Compound & Space group & Functional & Remark & Result & measured \\
\hline
TiGaGe & Cmcm & r²SCAN & - & field gradient Vzz (Ti) 0.53 ×10²¹ V/m²; field gradient's asymmetry (Ti) 0.91; quadrupole coupling size (Ti) 3.15 MHz; highest NQR line (Ti) 0.614 MHz; field gradient Vzz (Ga) 0.95 ×10²¹ V/m²; field gradient's asymmetry (Ga) 0.06 & - \\
PuAlSiH & P-6m2 & r²SCAN & - & states at the Fermi level 0.074 per eV per atom & - \\
CsBiSiO$_4$ & P2$_1$/m & HSE & - & calculated band gap 4.86 eV & - \\
Sc4GaGeC2 & P-6m2 & r²SCAN & - & mean Bader basin volume (Sc) 10.7 Å³; mean Bader basin volume (Ga) 29.8 Å³; mean Bader basin volume (Ge) 28.3 Å³; mean Bader basin volume (C) 17.4 Å³ & - \\
W$_2$MoSe$_6$ & P-6m2 & r2SCAN shifted to the HSE06 gap+SOC & - & refractive index at 589 nm (across c) 4.54; refractive index at 589 nm (along c) 3.21 & - \\
CsCaAsS$_4$ & P2$_1$/m & r2SCAN+rVV10 & - & electron mass (along b) 0.48 m_e; electron mass (along [101]) 1.4 m_e; electron mass (at 20° from [10−1]) 3.0 m_e & - \\
Y2Pd5Ga & I4mm & r²SCAN & metallic, and in good metals electrons carry most of the heat & bulk over shear modulus 2.99; longitudinal sound speed 4.06 km/s; transverse sound speed 1.96 km/s; mean sound speed 2.20 km/s; Debye temperature 250 K; minimum lattice thermal conductivity 0.65 W/(m K) & - \\
Gd$_3$SiI$_3$ & I4$_1$32 & r2SCAN+rVV10 & - & log moment slope with log volume 0.12; hydrostatic bulk modulus 36.4 GPa & - \\
AuSO4 & C2/c & r²SCAN & - & volume 14.4 Å³ per atom & AuSO4 (Pbca): volume = 14.71 Å³/atom (diffraction) \\
Ba$_3$NI$_3$ & C2/m & r2SCAN+rVV10 & - & energy above hull 0.0 meV/atom; cohesive energy 3.97 eV/atom; density 4.76 g/cm³; formation energy with spin-orbit coupling -1.696 eV/atom & - \\
MnBe$_2$ & P6$_3$/mmc & r²SCAN & - & nearest neighbours (Be–Be) 2.13 Å; nearest neighbours (Mn–Be) 2.51 Å & - \\
Na$_2$Ni$_2$B$_{12}$O$_{21}$ & C2/c & r2SCAN+U shifted to the HSE06 gap & - & refractive index at long wavelengths 1.60; electronic permittivity 2.57; refractive index at 589 nm 1.61; birefringence at long wavelengths 0.053; birefringence at 589 nm 0.054; Abbe number 75 & - \\
Ca$_2$IrGa$_3$ & R-3m & r²SCAN & - & states at Fermi level with spin-orbit coupling 0.40 per eV per atom & - \\
NiC$_4$O$_4$·6H$_2$O & P2$_1$/c & r2SCAN+U+rVV10 & - & magnetisation 0.10 T & - \\
ScMnGa$_5$ & P4/mmm & r²SCAN & - & states at the Fermi level 0.35 per eV per atom & - \\
Hf$_2$Ga$_3$ & P4/m & r²SCAN & - & field gradient Vzz (Hf) -12.8 ×10²¹ V/m²; field gradient's asymmetry (Hf) 0.56; quadrupole coupling size (Hf) 1043 MHz; highest NQR line (Hf) 216 MHz & - \\
Ni$_2$IrPdSi$_2$ & P4mm & r²SCAN & - & unscreened plasma energy of free electrons 3.67 eV; least unscreened plasma energy over polarisations 3.30 eV; sunlight absorbed by an opaque piece 49 %; daylight through a 10 nm film 25 %; mean interband ε2 from 800 to 2500 nm 19 & - \\
Mn3NiPt4 & I4/mmm & r²SCAN & - & volume 14.3 Å³ per atom & - \\
K$_2$U$_2$HfS$_6$ & C2/m & r2SCAN+rVV10 & - & formation energy -1.78 eV per atom & - \\
Hf2CrAl & P4/mmm & r²SCAN & - & nearest neighbours (Hf–Cr) 2.78 Å; nearest neighbours (Hf–Al) 2.91 Å & - \\
Y$_6$CSe$_5$ & C2/m & r²SCAN & - & resistivity times mean free path along worst axis 22.4 ×10⁻¹⁶ Ω m² & - \\
UP2S7 & Fddd & r2SCAN+rVV10 & - & effective density of valence states at 300 K 6.1e+19 per cm³; distance to the next valence band of its spin 0.00 eV; distance to the valence top of the other spin 0.74 eV & - \\
LaInO3 & P21/m & HSE & - & calculated least direct gap 4.21 eV; calculated band gap with spin-orbit coupling 3.82 eV & - \\
Ba$_6$PdPtAu$_2$ & R3 & r²SCAN & metallic, and in good metals electrons carry most of the heat & bulk over shear modulus 2.44; longitudinal sound speed 2.46 km/s; transverse sound speed 1.27 km/s; mean sound speed 1.42 km/s; Debye temperature 122 K; minimum lattice thermal conductivity 0.23 W/(m K) & - \\